Calculated properties

At the DFT (r2SCAN) level, LuAgSSe in C2/m, no. 12 shows an energy of formation of -1.43 eV per atom.
According to DFT (LDA), AgNCO in P21/m, no. 11 has a computed smallest direct gap of 3.112 eV.
According to SCAN, Nb3Co2NiSi3 in P3m1, no. 156 (+2% uniaxial deformation along [0001]) has a volume of 15.2 Å³ per atom.
According to HSE06+D3, ZrS2I2 in P-1, no. 2 (under biaxial strain of +0.5% in the (001) plane) has a volume of 32.0 Å³ per atom.
According to DFT (r2SCAN), Hf3NbO8 in P-4m2, no. 115 (biaxially strained by -2.25% in the (001) plane, cell otherwise fixed) has a mean distance to the nearest neighbour of 2.026 Å, a shortest distance from Hf to its first shell of neighbours of 2.030 Å and a longest distance from Hf to its first shell of neighbours of 2.031 Å.
According to PET-OMat-S (machine-learned potential), B7N3P3As in Imm2 (at 12 GPa) has a volume of 8.9 Å³ per atom.
At the BEEF-vdW level, TaMoIr2Co4 in Cmmm, no. 65 shows a density of states within about 0.2 eV of the Fermi level of 0.726 states/eV per atom, a spin polarisation near the Fermi level of 13.75 % and a largest spin moment on one atom of 0.337 μB.
At the DFT-PBEsol level, La2Cu2AlInGa4 in Pmm2, no. 25 (lattice fixed to that of La2Au2AlInGa4) shows a density of states within about 0.2 eV of the Fermi level of 0.308 states/eV per atom, a shear modulus (Hill average) of 41.02 GPa, a Young's modulus (Hill average) of 100.2 GPa, a Poisson's ratio (Hill average) of 0.222, a longitudinal speed of sound in a polycrystal of 4.176 km/s and a transverse speed of sound in a polycrystal of 2.497 km/s.
According to vdW-DF-C09, Ti2TaMoGe2 in Pmc21, no. 26 (lattice fixed to that of Hf2TaMoGe2) has a density of states within about 0.4 eV of the Fermi level of 0.454 states/eV per atom.
According to DFT-PBEsol, FePt2Ni in P4/mmm, no. 123 (+1% axial strain along [100] at fixed cross-section) (remark: doubtful) has a mean Fermi velocity of 3.098 10⁵ m/s.
In the lab, TaRh3 (Pm-3m) shows a volume of 14.38 Å³/atom (diffraction). At the DFT-PBEsol level, L12 TaRh3 shows a volume of 14.2 Å³ per atom.
According to TM, Nb3Au2 in I4/mmm, no. 139 has a density of states within about 0.2 eV of the Fermi level of 0.677 states/eV per atom.
According to DD-r²SCANH, CdSiBr6 in R-3 has a computed band gap of 2.68 eV.
According to rMGGAC, GaAlSe2 in P-6m2, no. 187 (remark: doubtful) has a mean electron mass of 0.83 electron masses.
In the lab, unstrained Co2B (I4/mcm) shows a volume of 8.85 Å³/atom (diffraction). At the SOGGA11 level, Co2B in I4/mcm (+0.5% uniaxial strain along [110]) shows a volume of 9.1 Å³ per atom.
At the DFT (r2SCAN) level, HfTaAl in P63/mmc (on the lattice of HfZrAl) shows a bulk modulus of 100 GPa.
According to hybrid DFT (HSE06), Sr2CuAuO4 in C2/m, no. 12 has an energy of formation of -1.61 eV per atom.
At the rev-vdW-DF2+SOC level, CrAs2Se6 in R3, no. 146 (under biaxial strain of +2.4% in the (0001) plane) shows a density of states within about 0.2 eV of the Fermi level of 0.473 states/eV per atom, a largest spin moment on one atom of 2.391 μB and a largest orbital moment on one atom, in size of 0.015 μB.
At the BEEF-vdW level, CCl3F3Si in C2/m (at 3 GPa) shows a hole mass (harmonic mean over directions) of 2.376 m_e.
At the PBEsol+DMFT level, Hf2Zr2NbS10 in P3m1 (at 1.5 GPa) shows a largest lasting moment of a d shell in the paramagnet of 0.270 μB, a largest instantaneous moment of a d shell of 1.690 μB and a mass enhancement of the quasiparticles of 1.194.
According to rev-vdW-DF2, La3Mg4Lu in P4/mmm, no. 123 (under biaxial strain of +0.75% in the (001) plane) has a density of states within about 0.2 eV of the Fermi level of 1.054 states/eV per atom.
At the PET-MAD-S 1.6 (machine-learned potential) level, TaNbW2 in Fm-3m, no. 225 shows a shear modulus (Hill average) of 58.48 GPa, a Young's modulus (Hill average) of 157.4 GPa, an elastic constant C11 of 237.8 GPa, an elastic constant C12 of 137.0 GPa, an elastic constant C44 of 64.59 GPa and a Poisson's ratio (Hill average) of 0.346.
According to hybrid DFT (HSE06), Rb2CuAgHfTe4 in C222 (at 2 GPa) has a computed band gap of 1.94 eV.
At the BEEF-vdW level, Pd3InSn2Sb6 in R-3, no. 148 shows a density of states within about 0.4 eV of the Fermi level of 0.565 states/eV per atom.